Task: estimate the GGA-PBEsol result for Ni3Fe5 intermetallic (Cmm2) (at 12 GPa).
Answer: unit cell dimension a 3.102 angstrom, unit-cell edge length b 3.625 angstrom, unit cell dimension c 14.61 angstrom, density ρ 9.205 g/cc, mean NN distance 2.373 angstrom and mean bond length between the Ni site and its 8 nearest neighbours 2.378 angstrom

Q: What does PBEsol+D3(BJ)+U give for ZnNaHBr2 (Pmmm)?
A: The calculated VBM–CBM gap is 1.87 eV.

Q: What does DFT-LDA give for CrNbC (P2/m)?
A: The average volume per atom is 11.4 A^3/atom.

Q: What does DFT-LDA give for InBP2 (P3m1)?
A: The average DOS within approximately ±0.2 eV of the Fermi level is 0.105 states/eV per atom.

Q: What does LAK give for Li3In (Fm-3m)?
A: The average DOS within approximately ±0.2 eV of the Fermi level is 0.365 states/eV per atom and the mean Fermi velocity ⟨v_F⟩ is 9.320 10⁵ m/s.

Task: estimate the PBE+D3(BJ) result for magnesium tin zinc oxide (MgSn2ZnO4) (I4mm).
Answer: unit cell dimension a 5.483 angstrom, unit cell dimension c 9.022 angstrom, density ρ 4.788 g/cc and mean NN distance 2.063 angstrom

Q: What does r²SCAN give for potassium sodium selenide (K5NaSe3) (P-62m)?
A: The calculated VBM–CBM gap is 1.67 eV.

Task: estimate the GGA-PBE result for cesium potassium chromium arsenide (CsKCr4As4) (C2/m) (at 2 GPa).
Answer: unit cell dimension a 16.54 angstrom, unit-cell edge length b 3.772 angstrom, unit cell dimension c 6.621 angstrom, density ρ 5.573 g/cc, mean NN distance 2.600 angstrom and shortest center-to-vertex distance in the As coordination polyhedron 2.415 angstrom

Task: estimate the PBE+D3(BJ) result for indium gallium selenide (InGaSe2) (R3m).
Answer: density ρ 5.317 g/cc, mean NN distance 2.572 angstrom, unit cell dimension a 3.897 angstrom, unit cell dimension c 24.40 angstrom and mean bond length between the Se site and its 3 nearest neighbours 2.574 angstrom

Q: What does PET-OMat-S (machine-learned potential) give for Ti3Zn5 intermetallic (P4/mmm)?
A: The enthalpy of formation is -0.19 eV/atom.

Q: What does GGA-PBE give for a two-dimensional structure of Mo2SeS3 (-2.4% uniaxial strain along a shortest lattice vector)?
A: The effective mass of electrons is 0.60 mₑ.

Task: estimate the GGA-PBEsol result for NbSiC2 (P3m1) (+0.75% uniaxial strain along [1-100]).
Answer: unit cell dimension a 3.213 angstrom, unit cell dimension c 10.92 angstrom, density ρ 4.958 g/cc, mean NN distance 1.963 angstrom, shortest center-to-vertex distance in the Nb coordination polyhedron 2.015 angstrom and maximum distance from Nb to its first-shell neighbors 2.169 angstrom

Task: estimate the vdW-DF-cx result for tantalum dioxide (P63/mmc).
Answer: average DOS within approximately ±0.2 eV of the Fermi level 0.898 states/eV per atom

Q: What does GGA-PBE give for hcp zirconium (+3% biaxial strain in the (10-10) plane, other dimensions held)?
A: The average DOS within approximately ±0.2 eV of the Fermi level is 1.095 states/eV per atom, the ΔE vs. the undeformed cell is 24.74 meV atom⁻¹ and the ⟨σ_∥⟩ (tension positive) is 5.970 GPa.

Task: estimate the mBJ result for VSe (Cmcm) (at 4 GPa).
Answer: highest spin magnetic moment among all atomic sites 2.227 μB

Q: What does DFT-LDA give for Hg2SeTe (P3m1) (remark: doubtful)?
A: The single-crystal elastic constant C44 is 11.61 GPa, the VRH Poisson's ratio is 0.380, the polycrystalline P-wave velocity is 2.884 km s⁻¹, the S-wave velocity of the polycrystalline material is 1.268 km s⁻¹ and the Debye temperature from elastic constants is 135.6 K.

Q: What does GGA-PBE give for α-magnesium sulfate (remark: doubtful)?
A: The m_h* (harmonic average over directions) is 2.250 mₑ.

Task: estimate the r2SCAN+rVV10 result for SnGeSTe (R3m).
Answer: unit cell dimension a 4.123 angstrom, unit cell dimension c 21.31 angstrom, density ρ 5.573 g/cc, mean NN distance 2.767 angstrom, shortest center-to-vertex distance in the Sn coordination polyhedron 2.720 angstrom and maximum distance from Sn to its first-shell neighbors 2.720 angstrom

Task: estimate the DFT-LDA result for Mo3NbS6Se2 (Pm) (remark: doubtful).
Answer: average DOS within approximately ±0.4 eV of the Fermi level 0.258 states/eV per atom

Q: What does PET-OMAD-S (machine-learned potential) give for zinc-blende CdTe (F-43m) (remark: without LO-TO splitting)?
A: The maximum zone-center phonon frequency (no LO-TO splitting) is 143 cm⁻¹.
In the lab, it shows a highest zone-centre phonon of 141 cm⁻¹ (Raman scattering).

Task: estimate the GGA-PBE result for LuLaO2S (P3m1).
Answer: effective mass of electrons 0.53 mₑ

Task: estimate the GGA-PBE result for tin germanide (SnGe) (R-3m).
Answer: DOS at the Fermi level 0.177 states/eV per atom, modulus of rigidity (Hill average) 21.27 GPa, Hill-averaged Young's modulus 54.67 GPa, single-crystal elastic constant C11 68.05 GPa, single-crystal elastic constant C12 29.13 GPa and single-crystal elastic constant C13 25.99 GPa

Q: What does PBE+D3(BJ) give for GaIn3Te2Se2 (P3m1) (+1.6% biaxial strain in the (0001) plane)?
A: The ΔE vs. the undeformed cell is 3.056 meV atom⁻¹ and the ⟨σ_∥⟩ (tension positive) is 1.025 GPa.

Q: What does MACE-MPA-0 (machine-learned potential) give for cubic barium titanate (Pm-3m)?
A: The total energy with respect to the Amm2 structure is 12.05 meV atom⁻¹.